Computed values

## rhombohedral ZnZrO₃ (R3c), (11-20) surface, 5.3 Å thick film
LDA results
computed smallest direct gap: 3.126 eV

## monoclinic KO₃Cl
HSE06@PBE results
computed smallest direct gap: 7.221 eV
measured: band gap = 8.0 eV (reflection and photoemission yield spectra)

## orthorhombic Cd₄ZnTe₅ (Imm2)
HSE results
computed smallest direct gap: 1.509 eV
measured: Cd4ZnTe5 (alloy, F-43m): band gap = 1.57 eV (300 K, optical transmission cut-on)

## tetragonal ZrGeO₄ (I-4m2), (1 0 0) surface, 5.7 Å thick film
HSE results
computed smallest direct gap: 4.440 eV

## half-Heusler YPtSb
HSE results
computed smallest direct gap: 1.032 eV
measured: band gap = 0.16 eV (high-temperature resistivity)

## 3R-MoS2 (R3m), sheet, 2 layers
HSE06@PBE results
computed smallest direct gap: 2.352 eV

## SnGeTe2 (Cm), (010) surface, 8.6 Å film
HSE06@PBE results
computed smallest direct gap: 0.958 eV

## MgZnSSe (P3m1), (11-20) surface, 6.1 Å film
HSEsol results
computed smallest direct gap: 3.625 eV

## monoclinic GeSi₂N₄ (P2₁/m)
LDA results
computed smallest direct gap: 3.855 eV

## rhombohedral InSe (R3m), 2D slab, thickness 1 layer
HSE06+D3(BJ) results
computed smallest direct gap: 2.548 eV
measured: bulk InSe (rhombohedral, R3m): smallest direct gap = 1.35 eV

## orthorhombic PbF₂ (P2₁2₁2₁), (0 0 1) surface, 4.0 Å thick film
PW91 results
computed smallest direct gap: 5.212 eV
measured: bulk PbF2 (CaF2 type, Fm-3m): band gap = 5.0 eV (approximate)

## β-Si3N4 (P63/m), (0001) surface, 7.3 Å film
GGA-PBE results
computed smallest direct gap: 1.843 eV
measured: bulk Si3N4 (cubic spinel, Fd-3m): band gap = 4.8 eV (powder, soft X-ray absorption and emission spectroscopy)

## rhombohedral InAlO₃ (R3c), (11-20) surface, 7.8 Å thick film
GGA-PBE results
computed smallest direct gap: 1.719 eV

## antifluorite K₂PtCl₆, (1 1 0) surface, 6.9 Å thick film
GGA-PBEsol results
computed smallest direct gap: 2.071 eV

## rhombohedral InGaPAs (R3m), (11-20) surface, 8.3 Å thick film
HSE06@PBE results
computed smallest direct gap: 1.793 eV

## GaAlPAs (P3m1), (11-20) surface, 5.9 Å film
r²SCAN results
computed smallest direct gap: 1.355 eV